Within DFT (LDA), nickel metavanadate (C2/m) (remark: doubtful: it includes the strain energy of another functional's geometry) is found to have a ΔEf of -2.16 eV per atom.
Within MACE-MPA-0 (machine-learned potential), ordered Sn0.5Ge0.5O2 (Cmmm) is found to have a bulk modulus of 190 GPa.
A thin (10-10)-oriented layer of barium chloride (ca. 14 Å thick, outermost chlorine exchanged for iodine) was studied in DFT (r2SCAN), where its calculated lowest direct bandgap equals 4.043 eV.
The (010) surface of TiVO4 (Cmmm) (9.8 Å film) was studied in RPBE, where its net magnetization equals 0.17 μ_B/atom.
Within DFT-PBE, the (11-20) surface of SnGe2Se2Te (P3m1) (8.3 Å film) is found to have a valence band maximum below the vacuum level of 4.84 eV.
rock-salt lanthanum arsenide(110) (Fm-3m) (d_slab = 10.9 Å) was studied in r²SCAN+D3(BJ), where its vacuum work function equals 3.35 eV.
NbSiC2 (P3m1) was studied in PET-OMat-S (machine-learned potential), where its GH equals 46.42 GPa, its Hill Young's modulus EH equals 128.7 GPa, its c11 equals 319.0 GPa, its c12 equals 106.2 GPa, its c13 equals 118.8 GPa and its c33 equals 390.1 GPa.
germanium dioxide (P6322) was studied in MACE-MPA-0+D3(BJ) (machine-learned potential), where its cell volume per atom equals 17.9 Å3/atom. When GeO2 (P42/mnm) is measured, the volume is 9.23 Å³/atom (diffraction).
Within RPBE, intermetallic ZnAl2 (Immm) is found to have a DOS near EF (about ±0.4 eV) of 0.346 states/eV per atom.
A phosphorus-for-sulfur substitution (next to 1 Hf and 2 Sn) in HfSnS4 (hafnium tin sulfide) (Imma) (substitution level 1/16) was studied in DFT-PBE, where its calculated widest DOS gap near the Fermi level EF equals 0.271 eV and its calculated E_gap (HOMO-LUMO) equals 0.271 eV.
Within DFT (LDA), MoTaO4 (molybdenum tantalum oxide) (P-421m) is found to have a lattice constant a of 4.872 Å, a cell parameter along the c axis of 5.616 Å, a volumetric mass density of 8.494 g cm⁻³, a ⟨dNN⟩ of 1.975 Å and a mean interatomic distance between tantalum and its 6 nearest neighbouring atoms of 2.031 Å.
Within DFT-PBE, Sb4SeTe5 (Cm) (remark: without LO-TO splitting) is found to have a highest optical phonon frequency at Γ of 170 cm^-1.
Within rev-vdW-DF2, ZrPtS2Se2 (Pm) is found to have a cell volume per atom of 21.8 Å3/atom.
Within hybrid DFT (HSE06), an atomically thin sheet of SnPbGe6S3Se5 (remark: doubtful) is found to have a valence band maximum below the vacuum level of 5.01 eV.
Within DFT (LDA), SrLaCuO4 (strontium lanthanum copper oxide) (I4mm) is found to have a cell volume per atom of 12.5 Å3/atom.
A neutral Te vacancy (next to 3 Sb and 3 Sn) in a sheet of SnBiSbTe4 (28-atom cell) was studied in PBE+D3, where its valence band maximum below the vacuum level equals 4.23 eV.
KLiTi4O8 (F-43m) was studied in vdW-DF-C09, where its DOS near EF (about ±0.4 eV) equals 0.364 states/eV per atom.
Within DFT-PBEsol, a zinc-for-aluminum substitution (site 3 of 3) in ordered Ga0.5Al0.5As (P3m1) (substitution level 1/9) is found to have a calculated widest DOS gap near the Fermi level EF of 0.722 eV and a calculated E_gap (HOMO-LUMO) of 0.000 eV.
Within DFT-PBEsol, ordered Mg0.5Hg0.5Se0.25Te0.75 (Pm) is found to have a lattice constant a of 7.753 Å, a length of lattice vector b of 4.532 Å, a cell parameter along the c axis of 7.825 Å, a volumetric mass density of 5.843 g cm⁻³, a ⟨dNN⟩ of 2.703 Å and a β (conventional cell) of 109.6 deg.
aluminum nitride (Fm-3m) was studied in DFT-PBE, where its calculated lowest direct bandgap equals 5.403 eV. In the lab, AlN (F-43m) shows a smallest direct gap of 5.93 eV (film, spectroscopic ellipsometry).
Within DFT (r2SCAN), an atomically thin sheet of orthorhombic germanium selenide (layer count 4) is found to have a calculated energy band gap of 1.03 eV. As measured, GeSe (Pnma) has a band gap of 1.26 eV (nanostructure, 4 layers, diffuse reflectance).
ThMnSe3 (Cmcm) was studied in SevenNet-l3i5 (machine-learned potential) (remark: not the ground state), where its bulk modulus equals 73 GPa.
GeHfO4(100) (Cmmm) (d_slab = 9.8 Å) was studied in WC, where its electron affinity χ equals 7.24 eV.
The neutral aluminum vacancy in zinc-blende aluminum phosphide (F-43m) (54-atom supercell) was studied in PBE0, where its calculated E_gap (HOMO-LUMO) equals 1.779 eV, its cell spin magnetic moment equals 3 μB and its maximum site-projected spin moment equals 0.301 μB.